Computed values

crystal	space group	system	experimental value	theory	result
trigonal ordered Cd0.5Zn0.5S0.5Se0.5	P3m1, trigonal	-	-	PBE	unit-cell parameter a 4.094 Å; c lattice constant 20.39 Å; crystal density 4.861 g/cm³; average nearest-neighbor distance 2.479 Å
orthorhombic Ag3 P1 S4	Pmn2_1, orthorhombic	biaxial ε_∥ = +3.6%, (001) plane	Ag3 P1 S4 (Pmn21): a = 7.647, b = 6.858, c = 6.506 Å (diffraction, on the paper's own axes)	r2SCAN	unit-cell parameter a 7.892 Å; lattice parameter b 7.183 Å; c lattice constant 6.221 Å; crystal density 4.547 g/cm³; average nearest-neighbor distance 2.249 Å; shortest P–X distance (X in the first shell) 2.047 Å